First-principles data

r²SCAN predicts that Pt10CoNi (P2/m) (remark: not the ground state) has an average distance from the Co site to its 10 nearest neighbors of 2.679 Å.
r²SCAN predicts that ordered In$_{0.75}$Ga$_{0.25}$Sb (I$\bar{4}$2m) (+2% uniaxial deformation along [110], cell otherwise fixed) has an E$_{strain}$ of 3.089 meV/atom and an applied uniaxial stress (σ > 0 for tension) of 1.522 GPa.
r²SCAN gives Y2Ge3Si2 (C2/m) a compression modulus of 70 GPa.
rVV10 gives C$_{2}$H$_{8}$ClNOPb (P$\bar{1}$) an electron band mass of 3.04 m₀.
r2SCAN+rVV10 gives Ge$_{2}$Bi$_{2}$S$_{2}$Te$_{3}$ (R3m) a hole effective mass m$_{h}$* harmonically averaged over directions of 0.417 m₀.
BLYP+U predicts that KUF$_{6}$ (R$\bar{3}$) has a volume per atom of 19 Å^3/atom.
HSE gives Sc$_{2}$Ni$_{2}$Ge$_{3}$ (Cmcm) ((001) in-plane biaxial strain of -1.5%, no out-of-plane cell relaxation) a computed E$_{gap}$ of 0.0 eV.
GGA-PBEsol gives MgIn2 (I4/mmm) (+4.5% uniaxial strain along [110], other dimensions held) an average DOS within approximately ±0.2 eV of the Fermi level of 0.453 states/eV per atom, a ⟨v$_{F}$⟩ of 11.01 10⁵ m/s, an E$_{strain}$ of 7.732 meV/atom and an applied uniaxial stress (σ > 0 for tension) of 2.059 GPa.
GGA-PBEsol gives Zr$_{3}$W$_{2}$ (I4/mmm) a compression modulus of 135 GPa.
HSE predicts that Pt2NiPdSe8 (P-1) has a computed E$_{gap}$ of 0.0 eV.
r²SCAN predicts that C$_{2}$H$_{2}$N$_{2}$S (Pnma) (at a pressure of 8 GPa) has a computed smallest direct gap of 2.118 eV.
r2SCAN+D3(BJ)-ATM predicts that C$_{5}$H$_{4}$Cl$_{2}$OS$_{2}$ (C2/c) has a volume per atom of 14 Å^3/atom.
PET-MAD-S 1.6+D3(BJ) (machine-learned potential) predicts that NaCdF3 (Pm-3m) has a lowest Γ-point phonon frequency excluding acoustic modes (imaginary reported as negative) of -135.1 cm-1.
rev-vdW-DF2 predicts that CuNCO (P2$_{1}$/m) ((001) plane strained biaxially by -0.75%) (remark: doubtful: it relaxed to a cell whose proportions differ from the given one's by over 8%) has a volume per atom of 14 Å^3/atom.
r²SCAN gives Mg$_{2}$Zn$_{4}$Se$_{5}$S (P1) an E$_{form}$ of -1.1 eV/atom.
GGA-PBEsol predicts that antifluorite K$_{2}$ReCl$_{6}$ (remark: not the ground state) has a volume per atom of 26 Å^3/atom. Experimentally, it has a volume of 26.64 Å³/atom (diffraction).